First-principles data

- C15 Pt2Nd, at the r²SCAN equilibrium geometry: RPA enthalpy of formation -1.06 eV per atom; vs lab value: formation enthalpy -293.8 kJ/mol (powder, direct synthesis calorimetry)
- D022 titanium trialuminide: optB86b-vdW enthalpy of formation -0.40 eV per atom; vs lab value: formation enthalpy -146.44 kJ/mol (298 K)
- Ag8SnSe6 (Pmn21): revPBE (remark: it relaxed far from the starting structure) enthalpy of formation -0.14 eV per atom; vs lab value: formation enthalpy -320.4 kJ/mol (EMF with Ag4RbI5 solid electrolyte)
- chromium(II) sulfide (C2/c): r²SCAN0 enthalpy of formation -1.21 eV per atom; vs lab value: formation enthalpy -155.6 kJ/mol, or -0.8063 eV/atom (monoclinic, 298 K)
- rhombohedral perovskite praseodymium aluminate: revPBE enthalpy of formation -3.02 eV per atom
- TlCuSe2 (I-42d): MS2 enthalpy of formation -0.16 eV per atom; vs lab value: formation enthalpy -97.22 kJ/mol (298 K, EMF with liquid electrolyte)
- RbBiGeS4 (P21/c): r2SCAN enthalpy of formation -0.76 eV per atom
- L12 In3Tm: PBE+D3 enthalpy of formation -0.41 eV per atom
- D03 triiron aluminide: HSE06+D3 enthalpy of formation -0.12 eV per atom; vs lab value: formation enthalpy -78 kJ/mol (assessed experimental data)
- Ba2Cu3O4Cl2 (I4/mmm): B3LYP enthalpy of formation -1.79 eV per atom
- ZnMn2O4 (I41/amd): RPBE enthalpy of formation -1.52 eV per atom; vs lab value: formation enthalpy -1337 kJ/mol (hetaerolite, 298.15 K)
- CaBi2 (Cmcm): r2SCAN enthalpy of formation -0.62 eV per atom
- orthorhombic chromium arsenide: vdW-DF2 enthalpy of formation -0.10 eV per atom
- Ga2Na2GeS6 (Fdd2): revPBE+D3 enthalpy of formation -0.88 eV per atom
- Dy3Ga5O12 garnet: PBE enthalpy of formation -2.53 eV per atom
- Ti2GeC MAX phase: rev-vdW-DF2 enthalpy of formation -0.88 eV per atom
- half-Heusler BiPtLu (F-43m): HSE06 enthalpy of formation -1.17 eV per atom
- ZrGeTe4 (Cmc21): r²SCAN+rVV10 enthalpy of formation -0.60 eV per atom
- aluminum bromide (P21/c): PET-OMATPES (a learned potential that was trained on r²SCAN), at its own relaxed structure and not DFT's enthalpy of formation -1.26 eV per atom; vs lab value: formation enthalpy -511 kJ/mol (298 K)
- AlSc2 (P63/mmc): AM05 enthalpy of formation -0.34 eV per atom
- cubic boron arsenide (F-43m): optB86b-vdW enthalpy of formation -0.05 eV per atom
- TmPt3 (Pm-3m): PBE enthalpy of formation -1.06 eV per atom; vs lab value: formation enthalpy -364.4 kJ/mol (powder, direct synthesis calorimetry)
- AlNaGe (P4/nmm): BEEF-vdW enthalpy of formation -0.18 eV per atom
- CuBaB2O5 (C2): B3LYP enthalpy of formation -2.48 eV per atom
- ScAu2 (I4/mmm): r²SCAN+D3 enthalpy of formation -0.89 eV per atom; vs lab value: formation enthalpy -250.2 kJ/mol (high-temperature direct synthesis calorimetry)
- Cu2Sc (I4/mmm): BEEF-vdW, with its ensemble's spread enthalpy of formation -0.27 eV per atom
- L21 InZrPd2: optB86b-vdW enthalpy of formation -0.72 eV per atom
- α-phosphorus sesquisulfide: PET-OMat (a learned potential that was trained on PBE), at its own relaxed structure and not DFT's enthalpy of formation -0.14 eV per atom; vs lab value: formation enthalpy -155 kJ/mol (298 K, relative to red phosphorus)
- PdK2Se10 (Pbam): rVV10 enthalpy of formation -0.36 eV per atom
- xenotime erbium phosphate: optB86b-vdW enthalpy of formation -3.20 eV per atom; vs lab value: formation enthalpy -3.429 eV/atom (powder, 298 K, oxide-melt drop solution calorimetry)
- gamma-indium monoselenide: r²SCAN+D3 enthalpy of formation -0.67 eV per atom; vs lab value: formation enthalpy -118 kJ/mol (rhombohedral, 298 K)
- BiKSe2 (R-3m): vdW-DF3-opt2 enthalpy of formation -0.82 eV per atom